Crystal; Space group; System; Functional; Remark; Result; measured
MgZnTe₂; R3m; -; PBE+D3(BJ); -; "calculated largest energy gap near the Fermi level 1.445 eV; calculated energy separation between the highest filled and lowest empty states 1.445 eV"; -
Sn₂GeSiO₈; Cmmm; neutral interstitial H atom, 24-atom host supercell; PBEsol; -; "calculated largest energy gap near the Fermi level 1.149 eV; calculated energy separation between the highest filled and lowest empty states 0.000 eV"; -
InB₂AlP₄; Amm2; Sn replacing Al (site 1 of 2), 1 in every 4 substituted; PBE; -; "calculated largest energy gap near the Fermi level 0.326 eV; calculated energy separation between the highest filled and lowest empty states 0.000 eV"; -
Ti₂N₂ClBr; -; nanosheet; HSE06; -; "calculated largest energy gap near the Fermi level 1.608 eV; calculated energy separation between the highest filled and lowest empty states 1.608 eV"; -
Zn₄SSe₂Te; P3m1; neutral vacant Te site, 32-atom host supercell; HSE06@PBE; -; "calculated largest energy gap near the Fermi level 1.485 eV; calculated energy separation between the highest filled and lowest empty states 1.485 eV"; -
Pb₂ZrTiO₆; I4mm; neutral interstitial Zr, 30-atom host supercell; LDA; -; "calculated largest energy gap near the Fermi level 0.376 eV; calculated energy separation between the highest filled and lowest empty states 0.376 eV"; -
SiGe; Cm; -; GFN1-xTB (tight binding); -; "calculated largest energy gap near the Fermi level 0.318 eV; calculated energy separation between the highest filled and lowest empty states 0.318 eV"; Si0.5Ge0.5 (alloy, amorphous): optical gap = 1.45 eV (film, hydrogenated a-Si,Ge:H, about 50 at.% Ge, glow discharge, Tauc plot)
Y4MgZnS8; F-43m; P substituting for S (next to 1 Zn), 6.25% P; PBE0; doubtful; "calculated largest energy gap near the Fermi level 0.847 eV; calculated energy separation between the highest filled and lowest empty states 0.000 eV"; -
Zn3Al2S6; R3; -; r2SCAN; -; "calculated largest energy gap near the Fermi level 3.198 eV; calculated energy separation between the highest filled and lowest empty states 3.198 eV"; -
CsKH₂F₄; I422; at a (001) biaxial strain of +1.6%; HSE06@PBE; -; "calculated largest energy gap near the Fermi level 8.650 eV; calculated energy separation between the highest filled and lowest empty states 8.650 eV"; -
Hf2SnS3Se3; -; sheet; HSE06@PBE; -; "calculated largest energy gap near the Fermi level 1.265 eV; calculated energy separation between the highest filled and lowest empty states 1.265 eV"; -
WTeO6; R-3; Nb substituting for W, under +1% of biaxial strain in the (0001) plane (on the ordered crystal's own axes), 1 in 4; PW91; -; "calculated largest energy gap near the Fermi level 1.537 eV; calculated energy separation between the highest filled and lowest empty states 0.000 eV"; -
BiInSe3; -; neutral In vacancy in a sheet, 20-atom cell; HSE06; doubtful: the moment doesn't fit the electron count, so bands are partly filled on this k-mesh; "calculated largest energy gap near the Fermi level 1.027 eV; calculated energy separation between the highest filled and lowest empty states 0.000 eV; total magnetization of the cell 2.461 Bohr magnetons; largest on-site spin moment 0.342 Bohr magnetons"; -
MgHg₂Zn₃S₆; Cm; Ga replacing Zn (site 3 of 3), 1 in every 6 substituted; PBE; -; "calculated largest energy gap near the Fermi level 0.907 eV; calculated energy separation between the highest filled and lowest empty states 0.000 eV"; -
YBi₂O₄Cl; P4/mmm; I replacing Cl, 1 in every 4 substituted; PBE; -; "calculated largest energy gap near the Fermi level 1.278 eV; calculated energy separation between the highest filled and lowest empty states 1.278 eV"; undoped YBi2O4Cl (P4/mmm): band gap = 2.5 eV (powder, diffuse reflectance)
zinc-blende BP; F4̄3m; S replacing P, 1 in every 16 substituted; AM05; -; "calculated largest energy gap near the Fermi level 1.147 eV; calculated energy separation between the highest filled and lowest empty states 0.000 eV"; undoped BP (F-43m): band gap = 2.1 eV (indirect)